| Crystal | Symmetry | Case | Method | Remark | Result | expt. |
|---|---|---|---|---|---|---|
| chalcopyrite lithium indium diselenide | - | neutral vacancy on the In sublattice, 32-atom cell | SCAN | - | total magnetization of the cell 1 μ_B; maximum spin magnetic moment on a single atom 0.200 μ_B | - |
| TiVO₄ | - | 2D sheet | RPBE | - | electron work function 6.3 eV | - |
| BaPbZr₂O₆ | Amm2 | neutral vacancy on the O sublattice (6-fold site), 30-atom cell, from the pure elements | PBE+rVV10L | doubtful: it includes the strain energy of another functional's geometry | defect formation enthalpy ΔH_f 6.3 eV | - |
| greenockite (cadmium sulfide) | - | substitutional Mg impurity at the Cd site, 1 in 18 | r2SCAN+D4 | - | calculated maximum bandgap in the neighbourhood of the Fermi energy 1.746 eV; calculated energy gap between occupied and unoccupied states 1.746 eV | undoped CdS (P63mc): band gap 2.4 eV (295 K) |
| tin dioxide (SnO₂) | P3̄m1 | 2D sheet, 1 layer | HSE06@PBE | - | ionisation energy 9.7 eV | SnO2 (rutile, P42/mnm): ionisation energy 8.5 eV |
| CaMg₄Hf | P6̄m2 | - | DFT (PBE) | - | DOS within ~0.4 eV of E_F 0.961 states/eV per atom | - |
| InAlPAs (112̄0) | P3m1 | 6.1 Å film | PBE+D3(BJ) | doubtful: it includes the strain energy of another functional's geometry | surface energy γ 0.8 J m⁻² | - |
| PtSeTe | P3m1 | substitutional Bi impurity at the Te site, 1 in 9 | SCAN | - | DOS within ~0.4 eV of E_F 0.250 states/eV per atom | - |
| Ge₂InSbTe₅ | P3m1 | substitutional Bi impurity at the Te site (site 2 of 5), 20% Bi | rev-vdW-DF2 | - | DOS within ~0.4 eV of E_F 0.401 states/eV per atom | - |
| CsRbY₂Cd₂N₄ | P222 | - | LAK | doubtful: it includes the strain energy of another functional's geometry | excess enthalpy over a mechanical mixture of P222 RbYCdN₂ and P222 CsYCdN₂ 6.154 meV atom⁻¹ | - |
| dinickel silicide (Ni₂Si) | P6̄2m | - | DFT (PBEsol) | - | ΔH_f -0.6 eV per atom | Ni2Si (Pnma): formation enthalpy -33.5 kcal/mol (298 K, listed as formation energy) |
| Ca2In | Pnma | (010) surface, 8.0 Å film | WC | - | electron work function 2.4 eV | - |
| MgPbSeTe | R3m | - | DFT (LDA) | - | average electron effective mass 0.22 m_0 | - |
| Hf₅Si₃ | P6₃/mcm | - | LDA (VWN) | - | DOS within ~0.4 eV of E_F 0.500 states/eV per atom | - |
| In5GaAs2P4 | P1 | - | PET-OMAD-S (machine-learned potential) | - | bulk modulus 62 GPa | - |
| hcp platinum | - | - | DFT (PBE) | - | DOS within ~0.2 eV of E_F 1.936 states/eV per atom; Fermi-surface average of v_F 3.665 10⁵ m/s | - |
| 3R-calcium disilicide (112̄0) | R3̄m | 9.5 Å film | WC | - | DOS within ~0.2 eV of E_F 0.478 states/eV per atom | - |
| ZnPTe₃ | C2/m | - | optB88-vdW | - | atomic volume 30 A^3/atom | - |
| Ti4PdPtNi2Si4 | Pm | - | MACE-MPA-0 (machine-learned potential) | - | bulk modulus 167 GPa | - |
| lead fluoride (PbF₂) | Immm | substitutional Cu impurity at the Pb site, under +1.6% of biaxial strain in the (110) plane, 1 in 8 | DFT (r2SCAN) | doubtful | total magnetization of the cell 1 μ_B | - |
| HfTiGe2Si2 | F222 | - | DFT (PBE) | - | DOS within ~0.2 eV of E_F 0.350 states/eV per atom | - |
| CaBe₂Ge₂ (1 0 0) | P4/nmm | 5.9 Å film | rSCAN | doubtful: it includes the strain energy of another functional's geometry | surface energy γ 1.0 J m⁻² | - |
| ordered AlTe₀.₅Se₀.₅ | R3m | neutral vacancy on the Te sublattice, 28-atom cell, from the pure elements | PBEsol+D3 | doubtful: it includes the strain energy of another functional's geometry | defect formation enthalpy ΔH_f 1.9 eV | - |
| HfO2 | Pca21 | - | PET-OMAD-S (machine-learned potential) | - | atomic volume 11 A^3/atom | HfO2 (P21/c): volume 11.53 Å³/atom (diffraction) |
| rock-salt NaF | Fm-3m | K substituting for Na, 1 in 16 | DFT (PBEsol) | - | substitution energy 0.3 eV | - |
| chalcopyrite silver aluminum sulfide | I4̄2d | - | DFT (PBE) | - | ΔH_f -0.8 eV per atom | - |
| Cd3SeTe2 | C2 | neutral Se-on-Te antisite, 24-atom cell, from the pure elements | DFT (PBE) | doubtful: it includes the strain energy of another functional's geometry | defect formation enthalpy ΔH_f -0.5 eV | - |
| Al2MnCu | P4/mmm | - | DFT (r2SCAN) | - | DOS within ~0.2 eV of E_F 0.387 states/eV per atom; Fermi-surface average of v_F 5.334 10⁵ m/s; spin polarization ratio near the Fermi energy -9.04 %; maximum spin magnetic moment on a single atom 2.789 μ_B | - |
| Pd2Si | P31m | Zn substituting for Si (site 2 of 2), 1 in 9 | DFT (PBEsol) | doubtful | substitution energy 1.5 eV | - |
| Ta₂W₄C₅N | Cm | - | DFT (r2SCAN) | - | ΔH_f -0.3 eV per atom | - |
| ordered In₀.₅Ga₀.₅Se | R3m | 2D sheet, 2 layers | PBE+D3(BJ) | - | calculated E_g 1.0 eV | - |
| Al₆As₅P (101̄0) | P31m | 6.0 Å film | r2SCAN+D3(BJ)-ATM | - | surface energy γ 1.0 J m⁻² | - |